DFT results

When LiZnAlF6 (P312) is calculated with PW91 (remark: without LO-TO splitting), the highest optical phonon frequency at Γ is 539 cm-1.
When C40 CrSi2 (P6222) (+3% uniaxial strain along [0001], other dimensions held) is calculated with DFT-PBEsol (remark: without LO-TO splitting), the highest optical phonon frequency at Γ is 456 cm-1. Experimentally, unstrained CrSi2 (P6422) has a highest zone-centre phonon of 456 cm⁻¹ (single crystal, 295 K, circularly polarised Raman).
When a sheet of NbTe2 is calculated with CHGNet 0.3.0 (machine-learned potential) (remark: without LO-TO splitting), the highest optical phonon frequency at Γ is 186 cm-1.
We ran PET-MAD-S 1.6 (machine-learned potential) on Pb11Bi (Pmm2) (remark: without LO-TO splitting) and found that its highest optical phonon frequency at Γ is 65 cm-1.
When GaAl₂As₃ (P3m1) (biaxially strained by -2.4% in the (0001) plane) is calculated with DFT-PBEsol (remark: without LO-TO splitting), the highest optical phonon frequency at Γ is 380 cm-1.
We ran SevenNet-l3i5 (machine-learned potential) on RbAgSe (F4̄3m) (remark: without LO-TO splitting) and found that its highest optical phonon frequency at Γ is 135 cm-1.
When Ag₂PbSnS₄ (C2/m) is calculated with PET-OMat-S (machine-learned potential) (remark: without LO-TO splitting), the highest optical phonon frequency at Γ is 243 cm-1.
When Cu₆S₄SeTe (P3m1) is calculated with PET-MAD-S 1.6 (machine-learned potential) (remark: without LO-TO splitting), the highest optical phonon frequency at Γ is 344 cm-1.
When In₂PAs (P4̄m2) is calculated with PET-OMAD-S (machine-learned potential) (remark: without LO-TO splitting), the highest optical phonon frequency at Γ is 297 cm-1.
We ran PET-OMAD-S (machine-learned potential) on W₃MoO₁₂ (P4) (-3% biaxial (001) strain at constant perpendicular cell length) (remark: without LO-TO splitting) and found that its highest optical phonon frequency at Γ is 1062 cm-1.
We ran DFT (LDA) on L10 AuCu (remark: without LO-TO splitting) and found that its highest optical phonon frequency at Γ is 211 cm-1.
We ran PET-OMAD-S (machine-learned potential) on InGaSe₂ (P4/mmm) (remark: without LO-TO splitting) and found that its highest optical phonon frequency at Γ is 155 cm-1.
We ran DFT-PBE on WC-type VN (P6̄m2) (remark: without LO-TO splitting) and found that its highest optical phonon frequency at Γ is 583 cm-1.
We ran DFT-PBEsol on In₂GaAlSe₆ (P6̄m2) (remark: without LO-TO splitting) and found that its highest optical phonon frequency at Γ is 353 cm-1.
We ran DFT-PBEsol on ZrTiO4 (I41/a) (remark: without LO-TO splitting) and found that its highest optical phonon frequency at Γ is 760 cm-1. As measured, ZrTiO4 (zirconium titanate, Zr/Ti disordered, Pbcn) has a highest zone-centre phonon of 790 cm⁻¹ (powder, Raman spectroscopy).
When AuNi2Sn (Fm-3m) is calculated with SevenNet-l3i5 (machine-learned potential) (remark: without LO-TO splitting), the highest optical phonon frequency at Γ is 177 cm-1.
We ran DFT-PBEsol on perovskite-type LaRh₃B (under uniaxial strain of +2.25% in the [001] direction, other dimensions fixed) (remark: without LO-TO splitting) and found that its highest optical phonon frequency at Γ is 485 cm-1.
When Cd₂SSe (P4̄m2) (-1% uniaxial deformation along [100]) is calculated with PBEsol+D3 (remark: without LO-TO splitting), the highest optical phonon frequency at Γ is 272 cm-1.
When Mg2LaTe3F (P-6m2) (+0.8% biaxial strain in the (0001) plane) is calculated with DFT-PBEsol (remark: without LO-TO splitting), the highest optical phonon frequency at Γ is 279 cm-1.
When α-Zr (P63/mmc) is calculated with DFT-PBEsol (remark: without LO-TO splitting), the highest optical phonon frequency at Γ is 164 cm-1.
We ran MACE-MPA-0 (machine-learned potential) on CoAl2 (P-3m1) (remark: without LO-TO splitting) and found that its highest optical phonon frequency at Γ is 300 cm-1.
When V₆AlP (Pm3̄) is calculated with SevenNet-l3i5 (machine-learned potential) (remark: without LO-TO splitting), the highest optical phonon frequency at Γ is 352 cm-1.
We ran rev-vdW-DF2 on a nanosheet of SnSe₂ (remark: without LO-TO splitting) and found that its highest optical phonon frequency at Γ is 245 cm-1.
We ran r2SCAN+D3(BJ) on rocksalt CsCl (remark: without LO-TO splitting) and found that its highest optical phonon frequency at Γ is 109 cm-1. In the lab, CsCl (Pm-3m) shows a highest zone-centre phonon of 101 cm⁻¹ (film, far-infrared transmission).
We ran MACE-MPA-0 (machine-learned potential) on Fe₃Rh₄In (Pmmm) (remark: without LO-TO splitting) and found that its highest optical phonon frequency at Γ is 256 cm-1.
When SiBr₃ (C2/m) (sheared by +1.12% between the [100] and [010] axes) is calculated with rev-vdW-DF2 (remark: without LO-TO splitting), the highest optical phonon frequency at Γ is 533 cm-1.
We ran SevenNet-l3i5 (machine-learned potential) on LaTi2ScO6 (Cm) (remark: without LO-TO splitting) and found that its highest optical phonon frequency at Γ is 611 cm-1.
When rocksalt LaSe (Fm3̄m) (external pressure of 6 GPa) is calculated with PET-OMat-S (machine-learned potential) (remark: without LO-TO splitting), the highest optical phonon frequency at Γ is 201 cm-1.
We ran DFT (r2SCAN) on Mg₂AgZn (Fm3̄m) (remark: without LO-TO splitting) and found that its highest optical phonon frequency at Γ is 243 cm-1.
When L12 Au₃Ni is calculated with PET-OMat-S (machine-learned potential) (remark: without LO-TO splitting), the highest optical phonon frequency at Γ is 160 cm-1.
When Mg₃ZnS₄ (Cmmm) is calculated with PBE+D3 (remark: without LO-TO splitting), the highest optical phonon frequency at Γ is 354 cm-1.
We ran DFT-PBE on rutile TiO₂ (under uniaxial strain of +2.4% in the [001] direction, other dimensions fixed) (remark: without LO-TO splitting) and found that its highest optical phonon frequency at Γ is 746 cm-1. Experiment gives unstrained TiO2 (rutile, P42/mnm) a highest zone-centre phonon of 826 cm⁻¹ (Raman-active B2g mode).